{"compound": "Na2PtS2", "space_group": "C2/m", "method": "r2SCAN+rVV10", "magnetization M [μB/atom]": 0.00}
{"compound": "SrCu2O2", "space_group": "I41/amd", "system": "gap: HSE06, wavelength: 589, thickness: 500", "method": "r2SCAN with independent particles and HSE06's gap", "spread of the absorption onset energy E_onset between polarisations [eV]": 0.14, "optical absorption coefficient α at 589 nm [per μm]": 0.00, "theoretical maximum solar cell efficiency for a film 500 nm thick [%]": 2.8, "ion-clamped dielectric constant within the independent-particle approximation (IPA)": 4.96, "reciprocal dispersive power": 11.9}
{"compound": "ScBe", "space_group": "Cmcm", "method": "DFT-r2SCAN", "crystallographic density Dx [g/cm³]": 2.68, "cohesive energy per atom [eV atom⁻¹]": 3.92, "total density of states (TDOS) at EF [per eV per atom]": 0.817}
{"compound": "ScTiB4", "space_group": "P6/mmm, No. 191", "method": "DFT-r2SCAN", "room-temperature resistivity [μΩ-cm]": 7.1}
{"compound": "HfBr2F2", "space_group": "I4/mmm", "method": "DFT-HSE06", "calculated minimum direct energy gap [eV]": 3.81}
{"compound": "Ca3B2N4", "space_group": "R-3", "method": "DFT-r2SCAN", "magnetization M [μB/atom]": 0.00}
{"compound": "BaTiO3 (barium titanate)", "space_group": "I-43m, No. 217", "method": "DFT-r2SCAN", "magnetization M [μB/atom]": 0.00}
{"compound": "spinel-type HgAl2Se4", "method": "a calculation of effective masses (r2SCAN on HSE06's structure, without spin-orbit coupling)", "mh* along the lightest direction [m₀]": 0.56, "effective hole mass mh* along the direction of largest mass [m₀]": 0.56, "vertical energy spacing from the valence band edge to the next band below [eV]": 0.45, "minimum CB to CB+1 separation ΔE_min around the CBM [eV]": 0.36, "smallest energy separation to the next band among states near the valence band maximum [eV]": 0.00, "mean m* of the heavier charge carrier (r²SCAN) [m₀]": 0.56}
{"compound": "ErInTe2", "space_group": "R-3m, No. 166", "method": "PBEsol, quasi-harmonic to first order", "PBEsol coefficient of linear thermal expansion (CLTE) at 300 K, averaged over the three axes [10⁻⁶/K]": 19.8, "average Grüneisen parameter at 300 K (PBEsol)": 1.53}
{"compound": "Mg2AlB6", "space_group": "P6/mmm, No. 191", "method": "DFT-r2SCAN", "enthalpy of formation [eV atom⁻¹]": -0.17}
{"compound": "LiSrSb", "space_group": "Pnma, No. 62", "method": "DD-r2SCANH with spin-orbit coupling", "calculated energy gap [eV]": 1.32}
{"compound": "Cs2NbO2N", "space_group": "Pnma, No. 62", "method": "DFT-HSE06", "calculated minimum direct energy gap [eV]": 3.70}
{"compound": "RuCd2H6", "space_group": "R-3, No. 148", "method": "G0W0 from r2SCAN, before the exciton", "calculated G0W0 band gap without excitonic effects [eV]": 3.82}
{"compound": "AlPS4 (aluminum thiophosphate)", "space_group": "P-42c, No. 112", "method": "r2SCAN, of the electrons alone", "refractive index n": 1.957, "birefringence Δn": 0.060}
{"compound": "NaSbP2Se6", "space_group": "R3, No. 146", "method": "r2SCAN+rVV10", "magnetization M [μB/atom]": 0.00}
{"compound": "NaLuSn", "space_group": "F-43m", "method": "DFT-r2SCAN", "volume per atom [Å³ per atom]": 30.6}
{"compound": "TaMoSe4", "space_group": "Cm, No. 8", "method": "r2SCAN with spin-orbit coupling", "average spin splitting at the Fermi level (r2SCAN) [meV]": 146}
{"compound": "TlTa2Se4", "space_group": "Imm2, No. 44", "method": "DFT-r2SCAN", "magnetization M [μB/atom]": 0.00}
{"compound": "BeWN2", "space_group": "R3m, No. 160", "method": "B3LYP", "magnetization M [μB/atom]": 0.00}
{"compound": "CaZnI", "space_group": "P-3m1, No. 164", "method": "r2SCAN+rVV10", "enthalpy of formation [eV atom⁻¹]": -0.96}
{"compound": "orthorhombic distrontium silicide", "method": "DFT-r2SCAN", "enthalpy of formation [eV atom⁻¹]": -0.46, "measured": "formation enthalpy -119.1 kJ/mol (powder, 298 K, Knudsen effusion mass spectrometry and weight loss)"}
{"compound": "CsW2O6", "space_group": "Fd-3m, No. 227", "method": "DFT-r2SCAN", "volume per atom [Å³ per atom]": 15.3}
{"compound": "Tl2SnGeI6", "space_group": "R3, No. 146", "method": "DFT-HSE06", "calculated energy gap [eV]": 1.37}
{"compound": "NaCu2TaSe4", "space_group": "P-42m, No. 111", "method": "r2SCAN+rVV10", "volume per atom [Å³ per atom]": 26.8}